{"compound": "sodium yttrium oxide (NaYO₂)", "space_group": "I4₁/amd", "method": "GGA-PBEsol", "ρ [g cm⁻³]": 4.467, "average nearest-neighbor distance ⟨d_NN⟩ [Å]": 2.275, "cell length a [Å]": 4.577, "unit-cell parameter c [Å]": 10.21, "⟨d_NN⟩ (Y site, 6-fold coordination) [Å]": 2.293}
{"compound": "Ag₂Cd₂InGa", "space_group": "Pm", "system": "+2.4% biaxial strain parallel to (001)", "method": "r²SCAN", "cell length a [Å]": 5.672, "cell length b [Å]": 3.151, "unit-cell parameter c [Å]": 6.909, "ρ [g cm⁻³]": 8.423, "average nearest-neighbor distance ⟨d_NN⟩ [Å]": 2.845, "min. Cd–1NN distance [Å]": 2.888}
{"compound": "SnPbGe₃Si", "space_group": "Cm", "system": "Cm chemical order, 57% hetero-pairs", "method": "r²SCAN", "formation energy from the elements [eV per atom]": 0.15}
{"compound": "Rb₄HfS₄", "space_group": "I-42m", "method": "HSE", "calculated energy band gap [eV]": 3.31}
{"compound": "MgScIr₄", "space_group": "F-43m", "system": "cell parameters taken from MgYIr₄", "method": "SCAN+rVV10", "calculated energy band gap [eV]": 0.00}
{"compound": "Sc2RuAu", "space_group": "Fm-3m", "system": "on the lattice of Sc2RuPd", "method": "GGA-PBEsol", "bulk modulus [GPa]": 172}
{"compound": "KSnAs", "space_group": "P6₃mc", "system": "-2% biaxial strain parallel to (10-10)", "method": "r²SCAN", "calculated energy band gap [eV]": 0.68, "measured": "unstrained KSnAs (P63mc): optical gap = 0.65 eV (from a Tauc plot for an indirect gap, at an unstated temperature, by diffuse reflectance)"}
{"compound": "C17H10N5O8S4", "space_group": "P-1", "method": "HSE12s", "remark": "doubtful", "conduction-band effective mass [mₑ]": 6.43}
{"compound": "SrMgAg5", "space_group": "I-4m2", "system": "+1% biaxial strain in the (001) plane", "method": "PET-MAD-S 1.6 (machine-learned potential)", "strain energy [meV atom⁻¹]": 1.663, "mean biaxial stress (tension positive) [GPa]": 1.265}
{"compound": "1T-hafnium(IV) selenide", "method": "optB88-vdW", "conduction-band effective mass [mₑ]": 0.48}
{"compound": "SbAs₃Te₆", "space_group": "P2₁/m", "system": "+1.2% biaxial strain parallel to (001)", "method": "r²SCAN", "atomic volume [Å^3/atom]": 32.9}
{"compound": "MnFe₄", "space_group": "C2/m", "system": "+3.6% biaxial strain parallel to (001)", "method": "MACE-MPA-0 (machine-learned potential)", "strain energy [meV atom⁻¹]": 27.52, "mean biaxial stress (tension positive) [GPa]": 10.28}
{"compound": "NbTaCo10", "space_group": "P312", "system": "at 1.5 GPa", "method": "r²SCAN", "mean density of states in a window of roughly ±0.4 eV centred on E_F [states/eV per atom]": 1.024, "spin polarization near E_F [%]": -56.67, "highest spin magnetic moment among all atomic sites [μB]": 1.584}
{"compound": "WMo2Se4Te2", "space_group": "P-6m2", "method": "GGA-PBEsol", "remark": "doubtful: it includes the strain energy of another functional's geometry", "formation energy from the elements [eV per atom]": -0.46}
{"compound": "lutetium(III) fluoride (LuF₃)", "space_group": "Pm-3m", "system": "uniaxially strained by +1.2% along [001]", "method": "HSE06@PBE", "calculated direct band gap [eV]": 9.502}
{"compound": "TaNi7", "space_group": "Fm-3m", "system": "+3% uniaxial strain along [110]", "method": "EAM (force field)", "strain energy [meV atom⁻¹]": 6.812, "axial stress under uniaxial loading (tensile positive) [GPa]": 5.908}
{"compound": "In3GaAs4", "space_group": "Amm2", "method": "r²SCAN", "calculated energy band gap [eV]": 0.24, "measured": "In3GaAs4 (alloy, F-43m): band gap = 0.57 eV (13 K, photoluminescence)"}
{"compound": "Sc2CS", "space_group": "P-4m2", "method": "PET-OMat-S (machine-learned potential)", "lowest optical phonon frequency at Γ (imaginary shown as negative) [cm^-1]": 162.2}
{"compound": "TiFe₂In", "space_group": "P4/mmm", "system": "++−− spin pattern", "method": "AM05", "mean density of states in a window of roughly ±0.4 eV centred on E_F [states/eV per atom]": 1.112, "highest spin magnetic moment among all atomic sites [μB]": 0.540}
{"compound": "Sr₄Ga₃Si", "space_group": "Pmm2", "method": "PET-MAD-S 1.6 (machine-learned potential)", "atomic volume [Å^3/atom]": 30.2}
{"compound": "Ca4N2BrI", "space_group": "R-3m", "method": "PET-MAD-S 1.6 (machine-learned potential)", "bulk modulus [GPa]": 55}
{"compound": "V2MoTiN4", "space_group": "P-6m2", "system": "on the lattice of V2MoCrN4", "method": "HSE", "calculated energy band gap [eV]": 0.00}
{"compound": "ordered CdS₀.₂Te₀.₈", "space_group": "C2/m", "method": "GGA-PBEsol", "calculated energy band gap [eV]": 0.00}
{"compound": "Pd3Al", "space_group": "I4/mmm", "method": "r2SCAN+rVV10", "reflectance (589 nm) [%]": 61.23, "real part of the complex refractive index at 589 nm": 2.841, "k at 589 nm": 3.815, "real part of the complex refractive index at 193 nm": 1.480, "k at 193 nm": 1.465}